## PF5 in P63/mmc, +2.25% shear strain between [1-100] and [0001]
r2SCAN+D3(BJ) results
remark: doubtful
hole mass (harmonic mean over directions): 8.034 m_e

## CoO in Cmc2$_1$
GGA-PBE results
largest spin moment on one atom: 2.193 μB
lab value: CoO (NaCl type, Fm-3m): ordered moment = 3.8 μB (for Co, extrapolated to 0 K)

## LaBiAl$_2$O$_6$ in R32, external pressure of 8 GPa
SevenNet-0 (machine-learned potential) results
volume: 11 Å³/atom

## SnGe in R-3m
r2SCAN+rVV10 results
density of states at the Fermi level: 0.149 states/eV per atom

## ScBi2SbTe6 in R3m, +2.4% biaxial strain in the (0001) plane, other dimensions held
LDA results
hole mass (harmonic mean over directions): 0.176 m_e

## Ga$_6$N$_3$P$_2$As in P3m1, (0001)-plane biaxial strain: +2.4%
r²SCAN results
lattice constant a: 3.628 Å
lattice constant c: 17.41 Å
density: 4.997 g/cm³
mean distance to the nearest neighbour: 2.102 Å
shortest distance from As to its first shell of neighbours: 2.349 Å
longest distance from As to its first shell of neighbours: 2.457 Å

## MgZnAs$_2$O$_7$ in C2
GGA-PBEsol results
hole mass (harmonic mean over directions): 3.422 m_e

## SiO2 in P6222, +0.75% shear strain between [1-100] and [11-20]
non-SCC DFTB (tight binding) results
energy relative to the unstrained cell: 0.127 meV/atom
shear stress: 0.420 GPa

## CsSbP$_2$O$_8$ in P-3, ε_[0001] = +0.8%, uniaxial
GGA-PBEsol results
lattice constant a: 4.846 Å
lattice constant c: 9.282 Å
density: 3.911 g/cm³
mean distance to the nearest neighbour: 1.707 Å
shortest distance from Cs to its first shell of neighbours: 3.128 Å
longest distance from Cs to its first shell of neighbours: 3.128 Å
lab value: unstrained CsSbP2O8 (P-3): a = 4.825, c = 9.226 Å (293 K, diffraction)

## Sr$_2$Zn$_3$As$_2$O$_2$ in I4/mmm
GGA-PBEsol results
theoretical smallest direct gap: 0.716 eV

## Ti$_2$NbMoSi$_4$ in Pmm2
PET-OMAD-S (machine-learned potential) results
energy of formation: -0.5 eV/atom

## TiSi3C4 in P3m1
MACE-MPA-0 (machine-learned potential) results
energy of formation: -0.2 eV/atom

## wurtzite ZnTe in P63mc, +1% biaxial strain in the (0001) plane
GGA-PBE results
strain normal to the (0001) plane: -0.501 %

## Ga$_3$PAsSb in Cm
MACE-MPA-0 (machine-learned potential) results
energy of formation: -0.3 eV/atom

## K$_2$SnWF$_{12}$ in Cmmm
GGA-PBEsol results
remark: doubtful: it includes the strain energy of another functional's geometry
energy of formation: -2.7 eV/atom

## HfSnS$_4$ in P-3m1, ε_[11-20] = +1.6%, uniaxial
r2SCAN+D3(BJ) results
mean transverse strain: -0.356 %